{"formula": "tetragonal Sr2ZrNbO6", "sg": "P4/mmm, no. 123", "xc": "PBEsol", "density of states at the Fermi level [states/eV per atom]": 0.211}
{"formula": "hexagonal Hf5CoSn3", "sg": "P6_3/mcm, no. 193", "xc": "SCAN", "density of states within about 0.4 eV of the Fermi level [states/eV per atom]": 0.763}
{"formula": "bcc Fe", "sg": "Im-3m", "xc": "WC", "density of states within about 0.2 eV of the Fermi level [states/eV per atom]": 0.978, "mean Fermi velocity [10⁵ m/s]": 3.993, "spin polarisation near the Fermi level [%]": 46.06, "largest spin moment on one atom [μB]": 2.179, "expt.": "ordered moment = 2.175 μB (α, for Fe, 300 K, spin moment)"}
{"formula": "diamond cubic Si", "sg": "Fd-3m", "xc": "PBEsol", "volume [Å³/atom]": 20.0, "expt.": "volume = 20.02 Å³/atom (diffraction)"}
{"formula": "cubic V4AlSe8", "sg": "F-43m, no. 216", "xc": "PBE", "formation energy [eV/atom]": -0.78}
{"formula": "tetragonal Ba2ZrTiO6", "sg": "P4/mmm, no. 123", "case": "+0.5% axial strain in the [001] direction", "xc": "PBEsol", "lattice constant a [Å]": 4.101, "lattice constant c [Å]": 8.182, "density [g/cm³]": 6.152, "mean distance to the nearest neighbour [Å]": 2.177, "shortest distance from O to its first shell of neighbours [Å]": 1.949, "longest distance from O to its first shell of neighbours [Å]": 2.141}
{"formula": "ReMoSe4", "sg": "P-6m2", "xc": "rev-vdW-DF2", "density of states within about 0.2 eV of the Fermi level [states/eV per atom]": 0.595, "spin polarisation near the Fermi level [%]": 9.55, "largest spin moment on one atom [μB]": 0.286}
{"formula": "monoclinic antimony(V) oxide", "sg": "P2_1/c, no. 14", "xc": "r2SCAN", "shortest distance from O to its first shell of neighbours [Å]": 1.881, "longest distance from O to its first shell of neighbours [Å]": 2.148}
{"formula": "cubic LAO", "case": "-2% axial strain in the [001] direction", "xc": "PBEsol", "volume [Å³/atom]": 10.6, "expt.": "unstrained LaAlO3 (Pm-3m): volume = 11.08 Å³/atom (diffraction)"}
{"formula": "trigonal Ge2SbAuO5", "sg": "P3m1, no. 156", "xc": "rev-vdW-DF2", "lattice constant a [Å]": 3.263, "lattice constant c [Å]": 15.09, "density [g/cm³]": 6.491, "mean distance to the nearest neighbour [Å]": 2.059}
{"formula": "Li5TaO5", "sg": "C2/m", "case": "+0.75% uniaxial strain along [100]", "xc": "PBE", "energy relative to the unstrained cell [meV/atom]": 0.247, "uniaxial stress, positive in tension [GPa]": 1.060}
{"formula": "hexagonal Mo2VReS8", "sg": "P-6m2, no. 187", "xc": "r2SCAN+rVV10", "density of states within about 0.4 eV of the Fermi level [states/eV per atom]": 0.256, "spin polarisation near the Fermi level [%]": 14.32, "largest spin moment on one atom [μB]": 0.801}
{"formula": "Hf4SSe7", "sg": "P3m1", "case": "+1% biaxial strain in the (0001) plane", "xc": "optB88-vdW", "computed smallest direct gap [eV]": 1.336}
{"formula": "KNaPbN2", "sg": "P-4m2", "xc": "PET-MAD-S 1.6 (machine-learned potential)", "remark": "without LO-TO splitting", "highest zone-center phonon frequency [cm-1]": 422}
{"formula": "cubic bismuth monoiodide", "sg": "F-43m, no. 216", "xc": "PBE+D3(BJ)", "volume [Å³/atom]": 51.4, "expt.": "BiI (C2/m): volume = 39.78 Å³/atom (diffraction)"}
{"formula": "3R-YCuO2", "case": "-0.5% axial strain in the [0001] direction", "xc": "PBEsol", "mean transverse strain [%]": 0.185}
{"formula": "monoclinic Lu2TaNbO8", "sg": "C2, no. 5", "xc": "B3LYP", "computed smallest direct gap [eV]": 5.672}
{"formula": "rock-salt titanium monocarbide", "sg": "Fm-3m, no. 225", "xc": "AM05", "remark": "without LO-TO splitting", "highest zone-center phonon frequency [cm-1]": 544}
{"formula": "trigonal Zn2SSe", "sg": "P3m1, no. 156", "xc": "PBEsol", "lowest optical phonon at the zone centre (negative if imaginary) [cm⁻¹]": 30.52, "mean electronic relative permittivity": 6.707, "long-wavelength refractive index (mean over directions)": 2.590}
{"formula": "ZrNi4Zn", "sg": "F-43m", "xc": "AM05", "computed band gap [eV]": 0.00}
{"formula": "Sn4S5Se3", "sg": "P3m1", "xc": "PBE+D3(BJ)", "remark": "doubtful", "hole mass (harmonic mean over directions) [m_e]": 0.454}
{"formula": "trigonal InGa5N6", "sg": "P3m1, no. 156", "xc": "r2SCAN", "formation energy [eV/atom]": -0.49}
{"formula": "orthorhombic Rb2SrSnIBr5", "sg": "Pmmm, no. 47", "xc": "PBEsol", "computed smallest direct gap [eV]": 1.128}
{"formula": "monoclinic Cu4InGa3O8", "sg": "C2/m, no. 12", "case": "biaxially strained by -1.6% in the (001) plane", "xc": "LDA", "lattice constant a [Å]": 22.83, "lattice constant b [Å]": 2.963, "lattice constant c [Å]": 5.305, "density [g/cm³]": 6.650, "mean distance to the nearest neighbour [Å]": 1.848, "shortest distance from Cu to its first shell of neighbours [Å]": 1.792}